Simulation summary

1. φ-AgIn2, (101) facet, t_film = 10.8 Å: revPBE (remark: doubtful) density of electronic states g(E) within roughly 0.2 eV on either side of the Fermi level 0.387 states/eV per atom
2. ordered Mg0.6Zn0.4O in C2/m, (100) facet, t_film = 17.3 Å: DFT (LDA) (remark: doubtful: it includes the strain energy of another functional's geometry) surface energy 3.10 J/m^2
3. HfZrTi2O8 in Cmm2, vanadium atom occupying a titanium lattice site (site 1 of 2), doped with 12.5% vanadium: DFT (r2SCAN) computed widest band gap in the vicinity of the Fermi level 0.972 eV, computed energy gap between occupied and unoccupied states 0.869 eV
4. Ba5Si3 in P4/ncc, La substituting for Ba (13-fold site), 1 in 20: DFT (PBE) ΔE_sub -0.08 eV
5. MoP in P63/mmc: DFT (PBEsol) unit-cell edge length a 3.197 Å, cell parameter along the c axis 6.403 Å, crystal density 7.439 g/cm³, average distance from each atom to its closest neighbor 2.443 Å, min. internuclear distance 2.443 Å; vs expt.: MoP (P-6m2): density 7.34 g/cm³
6. InGaNSb in R3m, Cd_Ga, on 1 of 7 sublattice sites: DFT (r2SCAN) density of electronic states g(E) within roughly 0.4 eV on either side of the Fermi level 0.213 states/eV per atom
7. β-GaS, sheet, layer count 4: r²SCAN+D4 IP 5.92 eV; vs expt.: GaS (P63/mmc): ionisation energy 6.5 eV
8. Nb5W3Se8S8 in P1: PBE+D3(BJ) cell volume per atom 19.6 A^3/atom
9. AlIn3As2Sb2 in Fmm2: DFT (PBE) heat of formation -0.20 eV atom⁻¹
10. LuSc3N4 in R-3m, Cd_Sc (site 1 of 2), on 1 of 12 sublattice sites: DFT (PBEsol) ΔE_sub 6.37 eV
11. LiPd2Sn in Fm-3m, Au substituting for Li, 1 in 8: AM05 density of electronic states g(E) within roughly 0.4 eV on either side of the Fermi level 0.416 states/eV per atom
12. TaNbCN in Pmm2, O_N, doped with 12.5% oxygen: DFT (r2SCAN) unit-cell edge length a 2.872 Å, b lattice parameter 3.004 Å, cell parameter along the c axis 5.178 Å, average distance from the dopant site to its 6 nearest neighbors 2.283 Å, ΔV/V (per-atom volumes) 0.048 %
13. HfTiN2 in P-6m2, (11-20) surface, 7.6 Å film: DFT (PBEsol) surface energy 2.94 J/m^2
14. VNb2CN2 in P-6m2, Mo_V, on 1 of 4 sublattice sites: MACE-MPA-0 (machine-learned potential) ΔE_sub 0.71 eV
15. 3C-SiC, (110) facet, film thickness: 6.2 Å, termination: H: DFT (LDA) electron affinity (EA) 2.91 eV
16. ZnGeN2 in P3m1: PBEsol+D3(BJ) computed energy gap between occupied and unoccupied states 0.000 eV
17. LiCoAs in P4/nmm: DFT (PBEsol) unit-cell edge length a 3.691 Å, cell parameter along the c axis 6.068 Å
18. HfSnO4 in Cmmm, Sn_Hf⁰, 24-atom supercell, referenced to the pure elements: DFT (PBEsol) (remark: doubtful) E_f 5.71 eV
19. Hg2Al3InTe8 in C2: PBEsol+D3 hole effective mass mh* harmonically averaged over directions 0.207 m_0, enthalpy of mixing ΔH_mix from the I-4 end members HgAl2Te4 and HgIn2Te4 5.411 meV per atom
20. HfNbN2 in P-3m1: DFT (LDA) density of electronic states g(E) within roughly 0.2 eV on either side of the Fermi level 0.289 states/eV per atom
21. NiO in Fm-3m: PET-OMat-S (machine-learned potential) (remark: not the ground state) cell volume per atom 9.4 A^3/atom; vs expt.: volume 9.12 Å³/atom (diffraction)
22. In3GaSe2S2 in R3m, V_In⁰ (next to 1 Ga and 3 S), 32-atom supercell, referenced to the pure elements: PBE+D3(BJ) E_f 3.25 eV
23. alpha-quartz SiO2 in P3221, (0001) surface, 10.9 Å film: DFT (PBEsol) electron affinity (EA) 4.62 eV; vs expt.: SiO2 (amorphous): electron affinity 0.9 eV (300 K, approximate)
24. SnPb3O4 in I4mm, sheet, 1L nanosheet: DFT (LDA) (remark: doubtful: it includes the strain energy of another functional's geometry) heat of formation -1.35 eV atom⁻¹